NaLaTi2O6 [P4/mmm] (under biaxial strain of +2% in the (110) plane) was studied in HSE03, where its computed Eg^dir equals 3.200 eV.
InGa3AlSb5 [Imm2] was studied in r2SCAN+D3(BJ), where its computed Eg^dir equals 0.250 eV.
When LiNbO3 (R3c) is measured, the smallest direct gap is 4.3 eV (single crystal, 298 K, direct transition). Within PBE, paraelectric LiNbO3 [R-3c] is found to have a computed Eg^dir of 2.678 eV.
Sc2GaAlO6 [Cm] (using the In2GaAlO6 cell parameters) was studied in HSEsol, where its computed Eg^dir equals 5.108 eV.
Within SCAN, SiI3 [C2/m] (using the SiBr3 cell parameters) is found to have a computed Eg^dir of 2.742 eV.
Experiment gives In2O3 (Ia-3) a band gap of 2.93 eV (single crystal, photoelectron spectroscopy). In2O3 [C2/m] was studied in HSE06@PBE, where its computed Eg^dir equals 2.494 eV.
WMoSe2Te2 [P-6m2] was studied in vdW-DF-C09, where its computed Eg^dir equals 0.789 eV.
Within GLLB-SC, HfTi3O8 [Immm] is found to have a computed Eg^dir of 4.136 eV.
In the lab, unstrained SrBiO2Cl (Cmcm) shows a band gap of 3.5 eV (powder). Within HSE06, SrBiO2Cl [Cmcm] (using the SrBiO2Br cell parameters) is found to have a computed Eg^dir of 4.561 eV.
In experiments on unstrained Si3N4 (Fd-3m), the band gap is 4.85 eV (powder, soft X-ray emission and absorption). β-Si3N4 (under biaxial strain of +2.25% in the (11-20) plane) was studied in PBE0@PBE, where its computed Eg^dir equals 6.402 eV.
In the lab, SiO2 (P42/mnm) shows an optical gap of 8.75 eV (single crystal, 290 K, optical absorption threshold). SiO2 [Fd-3m] was studied in GW (G₀W₀@PBE), where its computed Eg^dir equals 8.493 eV.
Within rev-vdW-DF2, Ge4SSe3 [Pm] (at 8 GPa) (remark: doubtful: the gap is so narrow that the bands may be crossed or inverted) is found to have a computed Eg^dir of 0.622 eV.